Computed values

With PBEsol, we obtain for MnZnO2 in P3m1 (spins alternating (10-11) planes) a largest spin moment on one atom of 4.136 μB and an energy relative to the ferromagnetic start of -255.3 meV per Mn atom.
With PBE+D3(BJ), we obtain for tetragonal PF4I in No. 129 a mean electron mass of 0.47 m_e.
Calculations on hexagonal IrRu2Co in No. 187 with LDA (remark: doubtful) yield a net moment of 0.2 μB/atom.
Calculations on a sheet of BiSb3Te6 (+2% biaxial strain in its plane) with HSE06@PBE (remark: doubtful: the k-points may have missed a band edge, or a crossing of bands) yield a calculated band gap of 1.0 eV.
Calculations on trigonal Ga5AlP4As2 in No. 156 (-0.8% [11-20] uniaxial strain) with WC (remark: doubtful: the result may have an error that comes from the set-up or the analysis) yield a mean electron mass of 0.22 m_e.
Calculations on tetragonal SnZnO2 in No. 99 with rVV10 yield a calculated smallest direct gap of 1.827 eV.
Calculations on cubic Na4FeF7 in No. 216 with r2SCAN yield a largest spin moment on one atom of 4.310 μB.
Calculations on trigonal TaWSe2Te2 in No. 156 (-1.5% equibiaxial strain in (0001)) with LDA (remark: doubtful) yield a density of states within about 0.4 eV of the Fermi level of 0.488 states/eV per atom.
With LAK, we obtain for double perovskite Sr2VMoO6 (remark: not the ground state; doubtful: it includes the strain energy of another functional's geometry) an energy of formation of -2.9 eV/atom.
Calculations on rhombohedral ordered Zn0.75Hg0.25Se in No. 160 with PBEsol yield a density of 6.178 g/cm³, a mean distance to the nearest neighbour of 2.464 Å, a lattice constant a of 4.064 Å, a lattice constant c of 40.18 Å and a mean distance from the Zn site to its 4 nearest neighbours of 2.462 Å.
Calculations on In3Li5O4 in Cm with r2SCAN yield a calculated band gap of 0.0 eV.
Calculations on rhombohedral Sc3GaO6 in No. 146 (at the lattice parameters of In3GaO6) with PBEsol yield a hole mass (harmonic mean over directions) of 1.138 m_e.
With PBEsol, we obtain for monoclinic SnSi5C4Ge2 in No. 8 (+1.5% equibiaxial strain in (010)) a density of states within about 0.4 eV of the Fermi level of 0.152 states/eV per atom, an energy relative to the unstrained cell of 5.450 meV/atom and a mean in-plane stress, positive in tension of 4.210 GPa.
Calculations on lonsdaleite (carbon) in No. 194 with r2SCAN yield a bulk modulus of 452 GPa. Experimentally, C (diamond, Fd-3m) has a bulk modulus of 442 GPa.
Calculations on tetragonal Ni2SeO6 in No. 136 with PBE+U yield a volume of 10 Å³/atom.
Calculations on zinc-blende indium monophosphide in No. 216 (+2.4% biaxial strain parallel to (110), zero out-of-plane strain) with PBE yield an energy relative to the unstrained cell of 11.93 meV/atom and a mean in-plane stress, positive in tension of 3.139 GPa.
Calculations on hexagonal Ta3Co3GeSi2 in No. 174 with AM05 yield a density of states within about 0.2 eV of the Fermi level of 0.778 states/eV per atom.
With PBEsol, we obtain for orthorhombic FeCoNi2 in No. 25 (-2% equibiaxial strain in (001)) a net moment of 1.4 μB/atom.
Calculations on fluorite-type lutetium dihydride in No. 225 (-1% equibiaxial strain in (001)) with PBEsol yield a volume of 10 Å³/atom. In the lab, unstrained LuH2 (Fm-3m) shows a volume of 10.62 Å³/atom (diffraction).
With PBEsol, we obtain for tetragonal BSbO4 in No. 141 a hole mass (harmonic mean over directions) of 1.642 m_e, a shear modulus (Hill average) of 123.9 GPa, a Young's modulus (Hill average) of 312.9 GPa, an elastic constant C11 of 418.9 GPa and an elastic constant C12 of 10.99 GPa.
With SevenNet-0 (machine-learned potential), we obtain for tetragonal CrFePd6 in No. 107 (+0.75% [110] uniaxial strain) a volume of 15 Å³/atom.
With PBE, we obtain for trigonal lithium indium ditelluride in No. 156 (+2.25% equibiaxial strain in (0001)) (remark: without LO-TO splitting) a top optical phonon of 319 cm-1.
Calculations on InAlN2 in P3m1 with HSE06 yield a calculated smallest direct gap of 1.558 eV. In the lab, Al0.5In0.5N (alloy, wurtzite, P63mc) shows an optical gap of 2.56 eV (film, sputtered on sapphire, degenerate n-type 10^20-10^21 cm-3, Burstein-Moss shifted).
With PBE+D3(BJ), we obtain for cuprite (dicopper oxide) (remark: without LO-TO splitting) a top optical phonon of 644 cm-1. As measured, it has a highest zone-centre phonon of 79 meV (Γ4- (Γ15-) mode).